crystal & space group & case & method & remark & calculated E$_{g}$ [eV] & experiment \\
\hline
Sr$_{3}$Ca$_{3}$As$_{4}$Sb$_{2}$ & P$\bar{6}$2m & - & DFT-PBEsol & - & 0.00 & - \\
MgScAlTe$_{4}$ & I$\bar{4}$ & -0.5% [110] uniaxial strain & r2SCANh & - & 2.20 & - \\
BiTiO$_{3}$ & R$\bar{3}$c & - & DFT (r2SCAN) & - & 0.00 & - \\
Ca$_{2}$CrSbO$_{6}$ & C2/m & parallel spins & hybrid DFT (HSE06) & - & 3.37 & - \\
V$_{2}$Sn$_{3}$Se$_{10}$ & P$\bar{3}$m1 & - & PBEsol+SOC & - & 0.00 & - \\
TlMgSbBr$_{6}$ & P$\bar{3}$1m & - & hybrid DFT (HSE06) & - & 2.07 & - \\
Ti2N2O & C2/m & - & hybrid DFT (HSE06) & - & 2.19 & - \\
Sr$_{2}$Cu$_{2}$Al & R$\bar{3}$m & (0001) plane strained biaxially by -2.4% & DFT-PBEsol & - & 0.00 & - \\
Cu$_{2}$GeSe$_{3}$ & Cc & +3.6% shear deformation between [100] and [010] & hybrid DFT (HSE06) & - & 0.49 & unstrained Cu2GeSe3 (Cc): band gap = 0.81 eV (300 K, optical absorption edge) \\
C$_{4}$H$_{12}$Si & Pnma & at p = 8 GPa & DD-r2SCANH & - & 9.60 & - \\
Mn6Te5S & R3 & +0.8% uniaxial strain along [11-20] & DFT (LDA) & doubtful: the gap is so narrow that the bands may be crossed or inverted & 0.06 & - \\
Pb$_{2}$CdSnS$_{4}$ & R$\bar{3}$m & - & hybrid DFT (HSE06) & - & 0.79 & - \\
Co$_{3}$Zn$_{2}$Pb & P$\bar{3}$m1 & - & DFT-PBEsol & - & 0.00 & - \\
Ag2AuIn4 & C2/m & on the lattice of Pd2AuIn4 & hybrid DFT (HSE06) & - & 0.00 & - \\
Yb4SiSe3 & P2/c & - & HSE12s & - & 0.00 & - \\
SrY$_{2}$Se$_{4}$ & P2/m & - & HSE12s & - & 2.11 & - \\
C$_{4}$H$_{4}$O$_{2}$ & P2$_{1}$ & (001) plane strained biaxially by +1% & r2SCAN+D3(BJ) & - & 3.92 & - \\
SnGe$_{9}$Si$_{2}$ & P$\bar{4}$m2 & - & GFN1-xTB (tight binding) & - & 0.00 & - \\
Al4CO4 & Cmc21 & +4.5% shear strain between [010] and [100] & hybrid DFT (HSE06) & - & 5.14 & - \\
SbGaCl$_{6}$ & R$\bar{3}$ & - & GLLB-SC & - & 3.13 & - \\
ordered InSe$_{0.5}$S$_{0.5}$ & P$\bar{6}$m2 & - & B3LYP & - & 1.60 & - \\
PtS$_{2}$ & R$\bar{3}$m & - & evGW0@PBEsol & - & 2.21 & PtS2 (P-3m1): band gap = 0.95 eV (layer-type structure) \\
ordered Co$_{3}$Al$_{0.5}$Ga$_{0.5}$ & P4/mmm & - & DFT-PBEsol & - & 0.00 & - \\
Rb2TlPO4 & Imm2 & on the lattice of K2TlPO4 & hybrid DFT (HSE06) & - & 5.18 & - \\
Cr2AgCu & P4/mmm & - & HSE12 & doubtful: it relaxed to a cell whose proportions differ from the given one's by over 8% & 0.00 & - \\
Sn2Pb2GeSTe4 & Imm2 & - & HSE06@PBE & - & 0.83 & - \\
Pb3SrTa2O9 & P-3m1 & - & hybrid DFT (HSE06) & - & 3.81 & - \\
wurtzstannite Cu$_{2}$ZnSnS$_{4}$ & - & at p = 8 GPa & PBEsol+D3(BJ) & - & 0.37 & - \\
Sr$_{2}$Ca$_{2}$AsBiO & I4mm & (110) plane strained biaxially by +3% & PBE0-1/3 & - & 2.78 & - \\
CsCl-type CaTe & - & - & DFT (LDA) & - & 0.00 & CaTe (Fm-3m): optical gap = 4.1 eV \\
AuCuSb & F-43m & - & AM05 & - & 0.00 & - \\
CuPN$_{2}$ & I$\bar{4}$2d & (001) plane strained biaxially by +2.4% & hybrid DFT (HSE06) & - & 3.40 & - \\